Calculations on simple cubic Ge (Pm-3m) with PET-OMat-S (machine-learned potential) yield a volume of 20 Å³ per atom. Experiment gives Ge (Fd-3m) a volume of 22.64 Å³/atom (298 K, diffraction).
With LDA, we obtain for TaNbO₅ (Pm, #6) ((010) plane strained biaxially by +2%) an electron effective mass of 0.73 electron masses.
With PBE+U, we obtain for SrCrSi₂O₇ (Cmcm, #63) a magnetic moment of 0.0 μB per atom.
Calculations on SnGe₂Se₃ (C2/m, #12) ((010) plane strained biaxially by +0.75%) with MACE-MPA-0 (machine-learned potential) yield an energy relative to the unstrained cell of 0.805 meV/atom and a mean in-plane stress, positive in tension of 0.702 GPa.
Calculations on V₂OTeI₂ (P4mm, #99) (at 2 gigapascals) with r2SCAN+rVV10 yield a change in volume of -5.029 %.
With BLYP, we obtain for a nanosheet of W₃S₅Se (remark: doubtful) an electron affinity of 3.5 eV.
Calculations on Ge₅O₆ (P2₁/c, #14) with MS2 yield an electron effective mass of 0.51 electron masses.
With LAK, we obtain for YBi (Fm3̄m, #225) (same cell size and shape as YSb) a calculated band gap of 0.0 eV. Measurements on unstrained YBi (Fm-3m) find a band gap of 0 eV (metallic, no gap).
Calculations on AgHg2InSe4 (Cm) with r2SCAN yield a volume of 29 Å³ per atom.
Calculations on In₂GaP₂Sb (Imm2, #44) (same cell size and shape as In₂GaAs₂Sb) with PBEsol (remark: without LO-TO splitting) yield a highest zone-center phonon of 307 cm⁻¹.
With PET-OMAD-S (machine-learned potential), we obtain for AuInSn (Amm2, #38) a volume of 24 Å³ per atom.
With r2SCAN, we obtain for a nanosheet of SnPtS₄ (same cell size and shape as SnPtSe₄) a calculated band gap of 1.6 eV.
With rev-vdW-DF2, we obtain for GeBiSbS4 (R3m) (-1% biaxial strain in the (0001) plane) (remark: doubtful: the gap is so narrow that the bands may be inverted) an electron effective mass of 0.73 electron masses.
With RPBE, we obtain for MnFeNi₂ (I4̄m2, #119) a density of states within about 0.2 eV of the Fermi level of 0.710 states/eV per atom, a mean Fermi velocity of 3.067 10⁵ m/s, a spin polarisation near the Fermi level of -28.91 % and a largest spin moment on one atom of 3.184 μB.
With PBE, we obtain for cubic SrRuO₃ (Pm3̄m, #221) (remark: doubtful: it includes the strain energy of another functional's geometry) a formation energy of -1.7 eV per atom.
With r2SCAN, we obtain for HfTaC₂ (P4/mmm, #123) a volume of 12 Å³ per atom.